[PET-OMat-S (machine-learned potential)] TaP [P-6m2], -0.75% equibiaxial strain in (11-20): average volume per atom = 16 Å³/atom
[PET-MAD-S 1.6 (machine-learned potential)] GaAl3As4 [Amm2], -2.4% equibiaxial strain in (100): frequency of the lowest Γ-point optical mode (negative values denote imaginary frequencies) = 62.25 cm-1
[DFT-PBEsol] Sr2ScNbO6 [Pmm2]: crystallographic density Dx = 5.133 g cm⁻³, avg. NN distance rNN = 2.097 Å, cell length a = 4.025 Å, cell length b = 8.079 Å, length of lattice vector c = 4.071 Å, average distance from the Sr site to its 12 nearest neighbors = 2.873 Å
[HSE06@PBE] Cs2AgGaCl6 [P-3m1], under uniaxial strain of +2.4% in the [0001] direction, other dimensions fixed: calculated bandgap energy = 3.9 eV
[MACE-MPA-0 (machine-learned potential)] Ge4SSe2Te [Pmm2]: frequency of the lowest Γ-point optical mode (negative values denote imaginary frequencies) = -92.41 cm-1
[PET-OMAD-S (machine-learned potential)] CdBi2 [P6/mmm], on the lattice of TlBi2: elastic constant C11 = 49.63 GPa, elastic constant C12 = 51.41 GPa, elastic constant C13 = 15.48 GPa, elastic constant C33 = 79.90 GPa, elastic constant C44 = 4.92 GPa
[revPBE] MoCoSi [F-43m]: net spin moment = 0.2 μB per atom
[DFT (LDA)] Cr2As [P4/nmm], +2% equibiaxial strain in (001): cell length a = 3.528 Å, length of lattice vector c = 6.105 Å, crystallographic density Dx = 7.821 g cm⁻³, avg. NN distance rNN = 2.416 Å, shortest Cr nearest-neighbour distance = 2.385 Å, longest Cr bond length in the first coordination shell = 2.651 Å; vs observed: unstrained Cr2As (P4/nmm): density 7.04 g/cm³; unstrained Cr2As (tetragonal, P4/nmm): a = 3.61, c = 6.33 Å
[PET-OMat-S (machine-learned potential)] Fe2Pt2PdNi3 [Pmm2] (remark: without LO-TO splitting): highest optical phonon frequency at Γ = 244 cm-1
[DFT-PBEsol] Te3SeO12 [P4/m], at 10 GPa: cell length a = 5.038 Å, length of lattice vector c = 7.372 Å, crystallographic density Dx = 5.803 g cm⁻³, avg. NN distance rNN = 1.829 Å, shortest Te nearest-neighbour distance = 1.842 Å, longest Te bond length in the first coordination shell = 1.928 Å
[DFT-PBEsol] Ti4CN3 [C2/m]: average volume per atom = 9 Å³/atom
[DFT (r2SCAN)] Al [Fm-3m]: N(E) within ~0.2 eV of EF = 0.348 states/eV per atom, average electron speed at the Fermi level = 15.40 10⁵ m/s
[HSE06@PBE] Ga3PAs2 [P3m1], 17% unlike-species pairs, P3m1 ordering: calculated bandgap energy = 1.2 eV
[DFT-PBE] Zn2SSe [P63mc]: crystallographic density Dx = 4.590 g cm⁻³, avg. NN distance rNN = 2.392 Å, cell length a = 3.951 Å, length of lattice vector c = 12.94 Å, average distance from the Zn site to its 4 nearest neighbors = 2.423 Å
[DFT-PBEsol] Bi2MoO6 [Cmce], at 8 GPa: cell length a = 5.284 Å, cell length b = 15.71 Å, length of lattice vector c = 5.362 Å, crystallographic density Dx = 9.105 g cm⁻³, avg. NN distance rNN = 2.045 Å, shortest Mo nearest-neighbour distance = 1.861 Å; vs observed: Bi2MoO6 (koechlinite, Pca21) at ambient pressure: density 8.28 g/cm³ (X-ray density)
[HSE06@PBE] GeSb2S4, 2D form (remark: doubtful: differences from other cells or methods may come from unequal k-meshes, smearings or other settings): calculated minimum direct energy gap = 0.815 eV
[MACE-MPA-0 (machine-learned potential)] Sr2LaNbO6 [P4/mmm]: frequency of the lowest Γ-point optical mode (negative values denote imaginary frequencies) = -299.6 cm-1
[DFT (r2SCAN)] Mg2Co3Ni3C2 [P4mm]: N(E) within ~0.2 eV of EF = 0.590 states/eV per atom
[LAK] CsGeI3 [P4/mbm]: calculated bandgap energy = 0.5 eV; vs observed: CsGeI3 (R3m): band gap 1.74 eV (300 K, band-edge photoluminescence peak)
[DFT (r2SCAN)] ZrSi4C2Ge3 [R3m]: N(E) within ~0.2 eV of EF = 0.388 states/eV per atom
[SevenNet-0 (machine-learned potential)] Sc4InN5 [R-3m], shear strain of +1.12% between the [0001] and [1-100] directions: energy relative to the unstrained structure = 0.373 meV per atom, tangential stress = 0.919 GPa
[DFT-PBE] MgTiO3 [P4mm]: calculated bandgap energy = 3.0 eV; vs observed: MgTiO3 (geikielite, R-3): band gap 3.7 eV
[DFT (LDA)] HfZrO4 [Pc], +1% axial strain in the [010] direction: average volume per atom = 11 Å³/atom
[DFT-PBE] TiSi3O8 [R-3m], 38% unlike-species pairs, R-3m ordering: heat of formation = -2.6 eV/atom